Simulation summary

Task: estimate the r2SCAN+U result for Cs2FeNiO4 [C2, no. 5].
Answer: largest atom-resolved magnetic moment 3.62 μ_B, Js 0.00 T and energy change from FM to the most stable non-FM ordering -351 meV per magnetic atom

Q: What does r2SCAN meta-GGA give for Fe2La2O3Te2 [I4/mmm, no. 139]?
A: The largest atom-resolved magnetic moment is 3.20 μ_B, the Js is 0.00 T and the energy change from FM to the most stable non-FM ordering is -25 meV per magnetic atom.

Task: estimate the HSE06 hybrid DFT result for F4K2Pd [C2/m, no. 12].
Answer: computed lowest direct bandgap 4.44 eV

Q: What does r2SCAN meta-GGA give for InCr5S8 [C2/m]?
A: The calculated density is 4.06 g cm⁻³, the signed distance to the hull of all other phases (positive above) is -1 meV per atom and the cohesive energy Ec is 4.09 eV atom⁻¹.

Q: What does r2SCAN+rVV10 give for Cs2ZnBrF3 [Pnma]?
A: The net magnetic moment μ is 0.00 μB per atom.

Q: What does r2SCAN meta-GGA give for Co2Ga5Ge [C2/m, no. 12]?
A: The calculated density is 7.27 g cm⁻³, the signed distance to the hull of all other phases (positive above) is 72 meV per atom, the cohesive energy Ec is 3.53 eV atom⁻¹ and the total density of states (TDOS) at EF is 0.51 per eV per atom.

Task: estimate the r2SCAN+U result for FeNb2O8Sc [P2/c, no. 13].
Answer: net magnetic moment μ 0.00 μB per atom

Task: estimate the r2SCAN+U result for F5FeNi2O [I4_1md, no. 109].
Answer: E_form -2.21 eV atom⁻¹

Task: estimate the GGA-PBE result for MnSiY [P4/nmm, no. 129].
Answer: net magnetic moment μ 0.63 μB per atom

Q: What does r2SCAN+U give for perovskite F3RbV?
A: The atomic volume is 14.7 Å³ per atom.
Measurements on it find a volume of 14.63 Å³/atom (diffraction).

Task: estimate the r2SCAN with spin-orbit coupling, self-consistent result for SrLaFeO4 [I4mm].
Answer: self-consistent r2SCAN magnetocrystalline anisotropy constant K 0.13 MJ/m³ and MAE per magnetic atom (r2SCAN, self-consistent) 0.079 meV

Q: What does r2SCAN meta-GGA give for LuMg2N4Ta [C2/c, no. 15]?
A: The calculated density is 8.55 g cm⁻³, the signed distance to the hull of all other phases (positive above) is 28 meV per atom and the cohesive energy Ec is 5.84 eV atom⁻¹.

Q: What does r2SCAN meta-GGA give for MoNbO5 [P-1, no. 2]?
A: The net magnetic moment μ is 0.14 μB per atom.

Q: What does GGA-PBE give for BaGe [P2_12_12_1, no. 19]?
A: The E_form is -0.56 eV atom⁻¹.

Q: What does an independent-particle absorption spectrum (r2SCAN, shifted to HSE06's gap) give for AlLiO8S2 [P-4, no. 81] (gap: HSE06, wavelength: 589, thickness: 500)?
A: The νd is 85.3.

Task: estimate the r2SCAN meta-GGA result for Be2FeZr [R-3m, no. 166].
Answer: largest atom-resolved magnetic moment 2.50 μ_B, Js 0.37 T and abs(P(EF)) 5 %

Q: What does r2SCAN meta-GGA give for NiAs-type NiPb?
A: The atomic volume is 18.7 Å³ per atom.

Task: estimate the r2SCAN+rVV10 result for CaH6NiO6 [R3, no. 146].
Answer: computed bandgap 2.40 eV

Task: estimate the r2SCAN+rVV10 result for LaMoN3 [R3c, no. 161].
Answer: E_form -1.17 eV atom⁻¹

Task: estimate the r2SCAN meta-GGA result for OsScSi [Pnma, no. 62].
Answer: atomic volume 16.1 Å³ per atom

Task: estimate the r2SCAN+U result for FeLiO2 [P4_12_12, no. 92].
Answer: net magnetic moment μ 0.00 μB per atom

Q: What does r2SCAN meta-GGA give for Ba2H6Zn [Fm-3m, no. 225]?
A: The atomic volume is 13.8 Å³ per atom.

Task: estimate the vdW-DF3-opt2 result for Bi2Br3CuO2 [P-4, no. 81].
Answer: E_form -0.98 eV atom⁻¹

Task: estimate the GGA-PBE result for KBi2OF5 [Cccm].
Answer: computed lowest direct bandgap 3.01 eV

Task: estimate the GGA-PBE result for Ag2Cs5F8 [Immm, no. 71].
Answer: net magnetic moment μ 0.07 μB per atom

Q: What does r2SCAN meta-GGA give for Cs3TlMo2O8 [P-3m1]?
A: The computed bandgap is 4.72 eV.

Task: estimate the r2SCAN meta-GGA result for AsFe3 [P6_3/mmc, no. 194].
Answer: net magnetic moment μ 2.04 μB per atom

Task: estimate the r2SCAN meta-GGA result for Ba3GeO9Si2 [P1, no. 1].
Answer: E_form -2.96 eV atom⁻¹

Q: What does r2SCAN meta-GGA give for NaPtAu2O4 [C2/m]?
A: The E_form is -0.61 eV atom⁻¹.

Task: estimate the r2SCAN+U result for F6Hg2LiTi [P-1, no. 2].
Answer: E_form -2.73 eV atom⁻¹

Q: What does r2SCAN+rVV10 give for Ir2S3Sb [P2_1, no. 4]?
A: The calculated density is 9.78 g cm⁻³, the signed distance to the hull of all other phases (positive above) is 92 meV per atom, the cohesive energy Ec is 5.01 eV atom⁻¹ and the total density of states (TDOS) at EF is 0.41 per eV per atom.

Task: estimate the HSE06 hybrid DFT result for CsSbF6 [P63/mmc].
Answer: computed lowest direct bandgap 8.14 eV, calculated density 2.59 g cm⁻³ and signed distance to the hull of all other phases (positive above) 9 meV per atom